Within r2SCAN, a (331)-oriented surface of Y-Pd compound Y$_2$Pd in Fd$\bar{3}$m is found to have a specific surface energy of 1.1 J m⁻².
Within r2SCAN, the Ti-V-Tc compound TiV$_2$Tc$_3$ in P4/mmm is found to have a formation enthalpy of -0.5 eV atom⁻¹.
ordered CaSe$_{0.75}$S$_{0.25}$ in Pm$\bar{3}$m was studied in r²SCAN+rVV10, where its volume per atom equals 25 Å³ per atom.
Within r2SCAN, CrZr$_6$Br$_{12}$ (chromium zirconium bromide) in R$\bar{3}$ is found to have a volume per atom of 29 Å³ per atom.
Within r2SCAN, hexagonal Bi₄Sn₂Ti₁₂KSb₈ in P6/mmm, #191 is found to have a magnetic moment per atom of 0.0 Bohr magnetons per atom.
Within an optimally tuned hybrid (PBE-based), BeAlAsTe in Pca2$_1$ is found to have an optimally tuned short-range exact-exchange fraction of 29.7 % and a ⟨r²⟩ − ⟨r⟩² of the Wannier function used for tuning of 3.01 Å².
Within r²SCAN+rVV10, V$_5$Te$_6$ (vanadium telluride) in C2/m is found to have a calculated VBM–CBM gap of 0.4 eV.
Within r2SCAN, a (221)-oriented surface of Ni-Cu compound NiCu$_3$ in Pm$\bar{3}$m (nonmagnetic calculation) is found to have a vacuum work function of 4.6 eV.
Within r2SCAN, Na$_2$Th$_2$Ir$_5$Si$_5$ (sodium thorium iridium silicide) in P4/nmm is found to have a formation enthalpy of -0.9 eV atom⁻¹.
the Fe-Co compound Fe$_7$Co$_{11}$ in P4/mmm was studied in r2SCAN, where its magnetic moment per atom equals 2.2 Bohr magnetons per atom.
Within r2SCAN, SrSc$_2$Hf$_4$S$_{12}$ (strontium scandium hafnium sulfide) in C2/m is found to have a volume per atom of 26 Å³ per atom.
the Mn-Rh-Ga compound MnRh$_3$Ga$_4$ in I4/mmm was studied in r2SCAN, where its magnetic moment per atom equals 0.0 Bohr magnetons per atom.
Within r²SCAN+rVV10, CsGaSe$_3$ (cesium gallium selenide) in R$\bar{3}$ is found to have a volume per atom of 33 Å³ per atom. Measurements on CsGaSe3 (P21/c) find a volume of 32.34 Å³/atom (diffraction).
Within r²SCAN+rVV10, CsBaAu2Sb2 in P-3m1 is found to have a formation enthalpy of -0.8 eV atom⁻¹.
Within r2SCAN, NdYBI$_2$Br$_6$ in C2 is found to have a theoretical density of 3.50 g cm⁻³ and an energy above the convex hull of competing phases of 45 meV/atom.
Within r²SCAN+rVV10, InHf3S6 in Cm is found to have a magnetic moment per atom of 0.0 Bohr magnetons per atom.
hexagonal GaTe was studied in r2SCAN, where its theoretical density equals 5.16 g cm⁻³, its energy above the convex hull of competing phases equals -91 meV/atom and its E$_{coh}$ per atom equals 2.99 eV atom⁻¹. When GaTe (monoclinic, C2/m) is measured, the density is 5.44 g/cm³.
Within r2SCAN, the Nd-Yb-Ag compound NdYb$_2$Ag$_2$ in P4/mbm is found to have a bulk modulus B of 45 GPa.
Within r²SCAN+U, CoVO$_4$ (cobalt vanadium oxide) in Cmcm (element: O) is found to have an energy to create one oxygen vacancy on a crystal facet of 0.24 eV.
A neutral Cu vacancy in Rb3Y4Cu6O4I13 in Pmma (Cu-rich) was studied in r2SCAN, where its energy of formation equals 0.0 eV.
AlO(OH) in P63mc was studied in r²SCAN+rVV10, where its formation enthalpy equals -2.5 eV atom⁻¹. When AlO(OH) (boehmite, Cmcm) is measured, the formation enthalpy is -990.4 kJ/mol, or -2.566 eV/atom (298.15 K).
Within r2SCAN, ThZr2Te in P42/n is found to have a theoretical density of 8.66 g cm⁻³, an energy above the convex hull of competing phases of 156 meV/atom, an E$_{coh}$ per atom of 5.36 eV atom⁻¹ and a D(E$_F$) of 0.87 per eV per atom.
Within r2SCAN, a (11$\bar{2}$2)-oriented surface of Hf$_5$Si$_3$ (hafnium silicide) in P6$_3$/mcm is found to have a specific surface energy of 2.0 J m⁻².
Within HSEsol, orthorhombic AlZn₂CsTe₄ in No. 20 is found to have a calculated direct band gap of 2.12 eV, a calculated electronic band gap E$_g$ with SOC included of 1.91 eV, a theoretical density of 5.21 g cm⁻³ and an energy above the convex hull of competing phases of 52 meV/atom.
Sr3AgAsTe2 in P63/mmc was studied in r²SCAN+rVV10, where its calculated VBM–CBM gap equals 0.8 eV.
Within r2SCAN, Ca$_3$LaN$_3$ (calcium lanthanum nitride) in P6$_3$/mmc is found to have a formation enthalpy of -1.0 eV atom⁻¹.
Mg11RuW12O48 in P2 was studied in r²SCANh, where its calculated VBM–CBM gap equals 1.8 eV.
Within r2SCAN, Ru$_2$Re$_3$O$_{12}$ (ruthenium rhenium oxide) in Cmm2 is found to have a shear modulus μ of 97 GPa and a Young's modulus E of 252 GPa.
the Pd-Cu-Ga compound Pd$_5$Cu$_2$Ga in Pbam was studied in r2SCAN, where its magnetic moment per atom equals 0.0 Bohr magnetons per atom.
Within r2SCAN, tetrarooseveltite (BiAsO$_4$) is found to have a theoretical density of 7.60 g cm⁻³, an energy above the convex hull of competing phases of -136 meV/atom and an E$_{coh}$ per atom of 4.14 eV atom⁻¹. Experimentally, BiAsO4 (I41/a) has a density of 7.64 g/cm³ (tetrarooseveltite, scheelite type, from X-ray cell).
NiB (nickel boride) in I4$_1$/amd was studied in r2SCAN, where its bulk modulus B equals 277 GPa.
C$_3$H$_{10}$PO$_3$N in P2$_1$ was studied in a fit to the RPA's screening (on r²SCAN's bands), where its reciprocal screening length equals 1.34 Å⁻¹.